Computed values

Task: estimate the PET-MAD-S 1.6 (machine-learned potential) result for HfTi$_{2}$CN$_{2}$ (Imm2).
Answer: Voigt–Reuss–Hill shear modulus 160.7 GPa and E$_{VRH}$ 395.3 GPa

As measured, undoped TiSrO3 (Pm-3m) has a band gap of 3.2 eV (bulk).
Task: estimate the PBE result for Pb at the Sr position in cubic perovskite TiSrO$_{3}$ (1 in 8).
Answer: calculated largest gap near E$_{F}$ 1.861 eV and calculated HOMO-LUMO gap 1.861 eV

Q: What does PBE give for the (11$\bar{2}$0) surface of TiAs (P6$_{3}$/mmc) (5.5 Å film)?
A: The calculated E$_{g}$ is 0.00 eV.

Q: What does HSEsol give for the (11$\bar{2}$0) surface of Al$_{2}$PAs (R3m) (6.0 Å film)?
A: The valence band maximum below the vacuum level is 5.93 eV.

Q: What does r2SCAN give for a neutral N vacancy (next to 3 Cr) in HfNbCrN3 (P3m1) (24-atom cell) (remark: doubtful: the cells may differ in a second way, such as a distortion that only some of them made, so their differences needn't come from the stated change)?
A: The DOS near E$_{F}$ (about ±0.4 eV) is 0.330 states/eV per atom, the spin polarisation near the Fermi level is -5.98 %, the M$_{tot}$ per cell is 8.703 Bohr magnetons and the maximum atom-resolved spin moment is 2.241 Bohr magnetons.

Task: estimate the PBE result for hexagonal close-packed Cd.
Answer: DOS near E$_{F}$ (about ±0.2 eV) 0.286 states/eV per atom

Q: What does PET-OMAD-S (machine-learned potential) give for RbBa$_2$PCl$_2$ (P$\bar{6}$m2)?
A: The heat of formation is -1.69 eV per atom.

Q: What does HSE06@PBE give for neutral Si on the C site (site 2 of 2) in GeSiC$_{2}$ (R3m) (28-atom cell)?
A: The calculated largest gap near E$_{F}$ is 1.105 eV and the calculated HOMO-LUMO gap is 1.105 eV.

Q: What does r2SCAN give for the (010) surface of VTaO$_{5}$ (P2$_{1}$/m) (3.7 Å film)?
A: The calculated E$_{g}$ is 2.15 eV.

Task: estimate the PBEsol result for NaH$_{3}$SeO$_{5}$ (Cc).
Answer: average electronic part of the relative permittivity 2.431 and zero-frequency electronic refractive index (directional average) 1.559

Experiment gives Hf3S5Se (alloy, P-3m1) a band gap of 1.73 eV (300 K, optical absorption edge).
Task: estimate the r2SCAN+D3(BJ) result for Hf$_{3}$S$_{5}$Se (P3m1).
Answer: calculated largest gap near E$_{F}$ 0.920 eV and calculated HOMO-LUMO gap 0.920 eV

Q: What does PBE give for the (010) surface of HfVO4 (Cmmm) (6.7 Å film) (remark: doubtful)?
A: The DOS near E$_{F}$ (about ±0.2 eV) is 0.304 states/eV per atom and the spin polarisation near the Fermi level is 100 %.